PET-MAD-S 1.6 (machine-learned potential) run on zinc-blende InP [F-43m] finished: volume = 25.7 Å³ per atom; vs expt.: volume = 25.41 Å³/atom (diffraction)
PBEsol run on vacancy-ordered double perovskite Cs2SnCl6 [Fm-3m] finished: volume = 30.6 Å³ per atom; vs expt.: volume = 30.78 Å³/atom (diffraction)
PET-MAD-S 1.6+D3(BJ) (machine-learned potential) run on rhombohedral Sb2STe2 [R3m] finished: volume = 29.5 Å³ per atom
SevenNet-0 (machine-learned potential) run on triclinic GaYSc6N8 [P-1] finished: volume = 11.8 Å³ per atom